Computed values

Pb2STe (11-20) (No. 166) (8.9 Å slab) was studied in PBEsol, where its electron affinity equals 3.6 eV.
A neutral S monovacancy (VS) (site 2 of 7) in W2Mo2S7Te (No. 8) (24-atom host supercell, chemical potentials taken from the elemental phases) was studied in PET-OMAD-S (machine-learned potential) (remark: doubtful: it includes the strain energy of another functional's geometry), where its formation energy E_f equals 3.4 eV.
Measurements on ZrO2 (P21/c) find a volume of 11.73 Å³/atom (298 K, diffraction). Within PBE, anatase-type ZrO2 (I41/amd) is found to have a volume per atom of 15 Å3/atom.
Within PBE, Mn3Ir (10-10) (No. 194) (4.5 Å slab) (remark: doubtful) is found to have a vacuum work function of 5.0 eV.
In experiments on Si3N4 (P63/m), the formation enthalpy is -1.226 eV/atom (powder, 298.15 K, fluorine combustion calorimetry). beta-trisilicon tetranitride (No. 176) was studied in PBE, where its enthalpy of formation equals -1.1 eV per atom.
Neutral interstitial Ga (Ga_i) in InGaTe2 (No. 166) (supercell size: 28 atoms) was studied in r2SCAN, where its maximum displacement of a host atom from its unrelaxed position equals 1.127 Å.
Within PBEsol, a Co substitutional on Ru (CoRu) in ThRu2 (No. 141) (biaxial ε_∥ = +1% on (001), doping level 1/16) is found to have a substitution energy E_sub of 0.0 eV.
ZnAuGe2 (No. 31) was studied in r2SCAN (remark: doubtful: it includes the strain energy of another functional's geometry), where its enthalpy of formation equals 0.2 eV per atom.
Within PBE, FeSi-type cobalt monosilicide is found to have a volume per atom of 11 Å3/atom.
Within PBEsol, a Ge substitutional on Si (GeSi) in ThCr2Si2-type YIr2Si2 (1-in-10 replacement) is found to have a density of states within about 0.4 eV of the Fermi energy of 0.327 states/eV per atom.
Within optB88-vdW, a neutral Ge monovacancy (VGe) in GeO (germanium(II) oxide) (No. 129) (supercell size: 32 atoms, chemical potential limit: Ge-rich) (remark: doubtful: the cell's symmetry or starting geometry may have kept it from a lower structure) is found to have a formation energy E_f of 2.0 eV.
Within r2SCAN+D3(BJ), a sheet of InGa3Se4 (P21/m) (1 layer) is found to have an average distance from each atom to its closest neighbor of 2.474 Å, a thickness between the outermost atoms of 5.040 Å, a length of lattice vector a of 3.813 Å and a b of 6.619 Å.
Within PBEsol, Pb2SSe (11-20) (No. 166) (4.2 Å slab) is found to have a surface energy σ of 0.3 J m-2.
In the lab, NbS2 (phase not stated) shows a formation enthalpy of -356 kJ/mol (298.15 K). NbS2 (niobium disulphide) (No. 136) was studied in PET-OMAD-S (machine-learned potential), where its enthalpy of formation equals -1.0 eV per atom.
Experimentally, bulk LiTaO3 (R3c) has a smallest direct gap of 4.9 eV (298 K). Within PBE0@PBE, ferroelectric lithium metatantalate (11-20) (5.1 Å slab) is found to have a calculated direct band gap of 6.398 eV.
Within r2SCAN, HfZrTiGeO8 (No. 16) is found to have a volume per atom of 10 Å3/atom.
LiAl3 (No. 139) was studied in r2SCAN, where its density of states within about 0.2 eV of the Fermi energy equals 0.313 states/eV per atom and its mean Fermi velocity ⟨v_F⟩ equals 11.59 10⁵ m/s.
Within HSE06@PBE, CuPt-ordered GaAlAs2 (11-20) (No. 160) (4.0 Å slab) is found to have an electron affinity of 3.4 eV.
Within PBE, a (110)-oriented surface of CrTaO4 (chromium(III) tantalate) (No. 109) (9.3 Å slab) is found to have a VBM depth below vacuum of 6.2 eV.
Within LDA, Sn3ZnO4 (No. 25) is found to have a hole conductivity effective mass (directional harmonic mean) of 0.675 m0, a G_H of 21.86 GPa and a Young's modulus (Voigt–Reuss–Hill average) of 54.63 GPa.
Within LDA, a neutral N monovacancy (VN) (site 4 of 4) in Hf5ZrN6 (No. 10) (supercell size: 24 atoms) is found to have a density of states within about 0.4 eV of the Fermi energy of 0.300 states/eV per atom.
A neutral N monovacancy (VN) (site 3 of 3) in Ta2Nb3N5 (No. 187) (40-atom host supercell, chemical potentials taken from the elemental phases) was studied in r2SCAN, where its formation energy E_f equals 4.9 eV.
A sheet of HfZrTiSe6 (P312) (1 layer) was studied in PBE+D3(BJ), where its electron affinity equals 5.2 eV.
Al5PAs3Sb (010) (No. 8) (6.1 Å slab) was studied in HSE06@PBE, where its VBM depth below vacuum equals 5.6 eV.
A neutral O vacancy (next to 2 Ta) in Ba2TiTaO6 (P4/mmm) (30-atom cell) was studied in PBE (remark: doubtful: the average over energy may be far from the value at the Fermi level itself, and can even change the other way), where its density of states within about 0.4 eV of the Fermi energy equals 0.280 states/eV per atom.
Within r2SCAN, ZnCdIn2Al2O8 (No. 44) (remark: doubtful) is found to have a hole conductivity effective mass (directional harmonic mean) of 1.671 m0.
Within PET-MAD-S 1.6 (machine-learned potential), K4Se5S (No. 8) is found to have a G_H of 9.12 GPa, a Young's modulus (Voigt–Reuss–Hill average) of 23.12 GPa, a max. Γ phonon freq. (computed cell) of 340.0 cm⁻¹, an energy of mixing ΔE_mix (reference states: K2S3 and K2Se3, both in space group Cmc21) of 15.08 meV atom⁻¹, a Poisson's ratio (Voigt–Reuss–Hill average) of 0.267 and an aggregate compressional wave velocity V_P of 3.022 km s⁻¹.
Within LDA, RbLiO (No. 194) is found to have an enthalpy of formation of -1.6 eV per atom.
A neutral Ta monovacancy (VTa) in TaSi2 (tantalum disilicide) (No. 153) (supercell size: 27 atoms) was studied in PBE, where its mean radial displacement of the defect's first coordination shell (positive outward) equals -0.076 Å and its maximum displacement of a host atom from its unrelaxed position equals 0.171 Å.
Within PBE, marcasite-type nickel diarsenide is found to have a density of states within about 0.4 eV of the Fermi energy of 0.365 states/eV per atom.
A neutral Sn-on-Si antisite (SnSi) (next to 3 Ge and 1 Si) in Si2GeSn (No. 156) (32-atom host supercell, chemical potentials taken from the elemental phases) was studied in PBEsol, where its formation energy E_f equals 0.2 eV.
Within PBE, neutral O at an interstitial site (O_i) in PdSeS (No. 29) (24-atom host supercell, chemical potentials taken from the elemental phases) (remark: doubtful: it includes the strain energy of another functional's geometry) is found to have a formation energy E_f of 0.4 eV.